Calculated properties

According to HSEsol, NaSrSnNbO₆ (#216) has a calculated energy gap of 5.1 eV.
According to r2SCAN meta-GGA, V5Ge3 (I4/mcm) has an rms electron velocity at the Fermi level of 1.73 10⁵ m/s, a Drude plasma frequency for E ∥ a of 1.22 eV, a Drude plasma frequency for E ∥ b of 1.22 eV and an ωp,c of 0.93 eV.
According to r2SCAN+U, double perovskite Tb₂NiMnO₆ has a volumetric mass density of 8.03 g/cm^3 and an energy relative to competing phases of -49 meV per atom.
At the PBEsol with the coupling to phonons level, Y₄P₂Cl₃ (#164) shows an electronic specific heat coefficient γ of 10.74 mJ/(mol K²).
According to DFT (PBEsol), Sc₆N₅ (scandium nitride) (#12) has a line resistivity at 8 nm linewidth and 300 K (square cross-section) of 40.0 μΩ·cm.
According to Meep, on r2SCAN+U with the gap of HSE06, BaV₄O₉ (barium vanadium oxide) (#13) has an ER of the wire-grid polarizer (WGP) at 193 nm of 31.6 dB and a pass-axis transmittance of the wire grid at 193 nm of 24 %.
In the lab, BiMnO3 (monoclinic distorted perovskite, C2/c) shows a saturation moment per atom of 0.784 μB (magnetization). In the lab, BiMnO3 (monoclinic perovskite, C2) shows an ordered moment of 3.2 μB (for Mn, 20 K, neutron powder diffraction). At the r2SCAN+rVV10 level, bismuth manganite (#62) shows a maximum local magnetic moment of 3.42 μ_B, a saturation magnetisation μ_0M_s of 0.79 T, an absolute DOS spin polarization at EF of 100 % and an energy of the lowest non-ferromagnetic order relative to the ferromagnetic state of 33 meV per magnetic atom.
At the r2SCAN meta-GGA level, yttrium heptatantalate (#188) shows a volumetric mass density of 8.29 g/cm^3, an energy relative to competing phases of -4 meV per atom and an atomization energy per atom of 7.41 eV/atom.